Relaxed structures from a DFT study of anatase TiO2 (I41/amd) with Ta on 1.56% of the Ti sites (4.6×10²⁰ cm⁻³); periodic array of neutral dopants, at the undoped r2SCAN lattice

They can include metastable forms, forms that only their symmetry keeps from distorting, and reference structures, such as a clean host or a free molecule. Many lattices were held, and may come from another functional.

A doped cell (128 O, 1 Ta and 63 Ti atoms), relaxed in r2SCAN on the undoped crystal's lattice:
192
Lattice="-7.5551 -7.5551 9.58 -7.5551 7.5551 -9.58 7.5551 -7.5551 -9.58" pbc="T T T"
O 0.006 -0.944 -15.964
Ti -1.846 -0.944 -15.502
O 1.891 -2.833 -15.158
O -1.89 -2.834 -15.15
O -1.89 0.946 -15.15
O -1.876 -0.944 -13.561
Ti -1.891 -2.852 -13.157
Ti 1.882 -2.839 -13.172
Ti -1.891 0.963 -13.157
O -3.778 -2.831 -12.758
O -0.002 -2.84 -12.762
O -3.778 0.942 -12.758
O -5.667 -2.839 -11.177
O -1.888 -2.839 -11.177
O 1.889 -2.831 -11.187
O -5.667 0.95 -11.177
O -1.888 0.95 -11.177
O -5.667 4.723 -11.183
Ti -3.778 -6.609 -10.773
Ti -0.002 -6.607 -10.779
Ti -3.778 -2.833 -10.768
Ti 0.002 -2.833 -10.774
Ti -3.778 0.944 -10.768
O -3.778 -4.724 -10.368
O 0.005 -4.724 -10.37
O 3.778 -4.716 -10.381
O -3.778 -0.944 -10.368
O -0.001 -0.944 -10.371
O -3.778 2.835 -10.368
O -7.557 -6.614 -8.789
O -3.778 -6.613 -8.786
O 0.002 -6.614 -8.789
O 3.778 -6.596 -8.806
O -7.558 -2.835 -8.788
O -3.778 -2.834 -8.785
O 0.003 -2.835 -8.788
O -7.558 0.946 -8.788
O -3.778 0.946 -8.785
O -7.557 4.725 -8.789
Ti -7.555 -4.722 -8.382
Ti -3.778 -4.723 -8.381
Ti 0 -4.722 -8.382
Ti 3.778 -4.683 -8.375
Ti -7.556 -0.944 -8.384
Ti -3.778 -0.944 -8.382
Ti 0.001 -0.944 -8.384
Ti -7.555 2.833 -8.382
Ti -3.778 2.834 -8.381
Ti -7.517 6.611 -8.39
O -5.664 -8.499 -7.972
O -1.892 -8.499 -7.972
O 1.874 -8.499 -7.959
O 5.681 -8.499 -7.959
O -5.668 -4.725 -7.977
O -1.887 -4.725 -7.977
O 1.892 -4.724 -7.976
O -5.667 -0.944 -7.98
O -1.888 -0.944 -7.98
O -5.668 2.836 -7.977
O -3.778 -8.499 -6.392
O -0.006 -8.499 -6.384
O 3.778 -8.499 -6.37
O -7.557 -4.727 -6.395
O -3.778 -4.721 -6.394
O 0.002 -4.727 -6.395
O 3.778 -4.723 -6.399
O -7.557 -0.944 -6.397
O -3.778 -0.944 -6.397
O 0.002 -0.944 -6.397
O -7.557 2.838 -6.395
O -3.778 2.832 -6.394
Ti -5.656 -8.499 -5.967
Ti -1.899 -8.499 -5.967
Ti -9.44 -4.72 -5.986
Ti -5.666 -4.724 -5.991
Ti -1.889 -4.724 -5.991
Ti 1.885 -4.72 -5.986
Ti -9.442 -0.944 -5.992
Ti -5.666 -0.944 -5.997
Ti -1.889 -0.944 -5.997
Ti -9.44 2.831 -5.986
Ti -5.666 2.835 -5.991
Ti 1.846 -8.499 -5.922
O -1.891 -10.388 -5.578
O 1.89 -10.389 -5.57
O -5.664 -6.611 -5.578
O -1.891 -6.611 -5.578
O 1.89 -6.609 -5.57
O -9.445 -2.834 -5.582
O -5.672 -2.834 -5.588
O -1.883 -2.834 -5.588
O 1.89 -2.834 -5.582
O -9.445 0.945 -5.582
O -5.672 0.945 -5.588
O -1.883 0.945 -5.588
O -5.67 -8.499 -3.995
O -1.886 -8.499 -3.995
O 1.876 -8.499 -3.981
O -9.448 -4.718 -3.995
O -5.673 -4.72 -4.002
O -1.882 -4.72 -4.002
O 1.893 -4.718 -3.995
O -9.448 -0.944 -4.003
O -5.664 -0.944 -4.006
O -1.891 -0.944 -4.006
O -9.448 2.829 -3.995
O -5.673 2.831 -4.002
Ti -1.882 -10.394 -3.592
Ti 1.891 -10.407 -3.577
Ti -5.673 -6.604 -3.592
Ti -1.882 -6.604 -3.592
Ti 1.891 -6.592 -3.577
Ti -9.45 -2.827 -3.592
Ti -5.685 -2.831 -3.608
Ti -1.87 -2.831 -3.608
Ti 1.895 -2.827 -3.592
Ti -9.45 0.939 -3.592
Ti -5.685 0.942 -3.608
Ti -1.87 0.942 -3.608
O -3.778 -10.391 -3.19
O 0.002 -10.395 -3.182
O -7.557 -6.604 -3.183
O -3.778 -6.607 -3.19
O 0.002 -6.604 -3.182
O -11.333 -2.829 -3.182
O -7.559 -2.828 -3.19
O -3.778 -2.846 -3.204
O 0.004 -2.828 -3.19
O -11.333 0.94 -3.182
O -7.559 0.94 -3.19
O -3.778 0.957 -3.204
O -1.889 -10.386 -1.607
O -5.666 -6.613 -1.607
O -1.889 -6.613 -1.607
O -9.443 -2.832 -1.603
O -5.668 -2.832 -1.615
O -1.888 -2.832 -1.615
O -13.222 0.943 -1.603
O -9.443 0.943 -1.603
O -5.668 0.943 -1.615
O -1.888 0.943 -1.615
Ti -3.778 -2.876 -1.263
Ti -3.778 0.987 -1.263
Ti 0.002 -14.162 -1.199
Ti -3.778 -10.378 -1.218
Ti -0.002 -10.388 -1.194
Ti -7.553 -6.611 -1.194
Ti -3.778 -6.621 -1.218
Ti -0.002 -6.611 -1.194
Ti -11.333 -2.835 -1.193
Ti -7.557 -2.837 -1.199
Ti 0.002 -2.837 -1.199
O -0.005 -12.279 -0.79
O -3.778 -8.499 -0.793
O 0.001 -8.499 -0.791
O -7.55 -4.72 -0.79
O -3.778 -4.728 -0.801
O -0.005 -4.72 -0.79
O -11.333 -0.944 -0.787
O -7.554 -0.944 -0.786
O -3.778 -0.944 -0.815
O -0.001 -0.944 -0.786
O -3.778 -10.385 0.787
O -7.552 -6.609 0.792
O -3.778 -6.613 0.787
O -11.333 -2.831 0.794
O -7.553 -2.83 0.791
O -3.778 -2.848 0.774
Ti -3.778 -8.499 1.201
Ti -3.778 -4.76 1.205
Ti -7.555 -4.722 1.198
Ti -11.333 -0.944 1.194
Ti -7.593 -0.944 1.19
Ta -3.778 -0.944 1.197
O -1.892 -12.279 1.604
O -5.664 -8.499 1.601
O -1.891 -8.499 1.601
O -9.442 -4.719 1.603
O -5.663 -4.72 1.604
O -1.892 -4.72 1.604
O -3.778 -8.499 3.182
O -7.553 -4.717 3.185
O -3.778 -4.721 3.181
Ti -5.668 -8.499 3.588
Ti -9.444 -4.72 3.589
Ti -5.67 -4.724 3.594
O -5.665 -6.61 3.998
O -5.662 -8.499 5.577
O -9.437 -4.724 5.578
O -5.662 -4.726 5.585
Ti -5.66 -6.616 5.987
O -7.551 -6.615 6.39
